DFT results

NbMnRuSn [F-43m]; r2SCAN; atomic volume: 16.2 Å³ per atom
V$_{8}$Os [I4/mmm, no. 139]; r2SCAN; atomic volume: 13.3 Å³ per atom
CaAu3AlSn [C2/c]; r2SCAN; atomic volume: 21.7 Å³ per atom
TiCo$_{2}$B$_{4}$ [Immm, no. 71]; r2SCAN; atomic volume: 8.0 Å³ per atom
Ba$_{2}$Pd$_{4}$AuSn$_{3}$ [P-4m2, no. 115]; r2SCAN; atomic volume: 24.1 Å³ per atom
TiNb$_{4}$Al [P2$_{1}$/m, no. 11]; r2SCAN; atomic volume: 17.5 Å³ per atom
BaAu [Cmcm, no. 63]; r2SCAN; atomic volume: 33.7 Å³ per atom; vs lab value: BaAu (Pnma): volume 32.83 Å³/atom (diffraction)
Ta$_{2}$RhPd [I4/mmm, no. 139]; r2SCAN; atomic volume: 15.8 Å³ per atom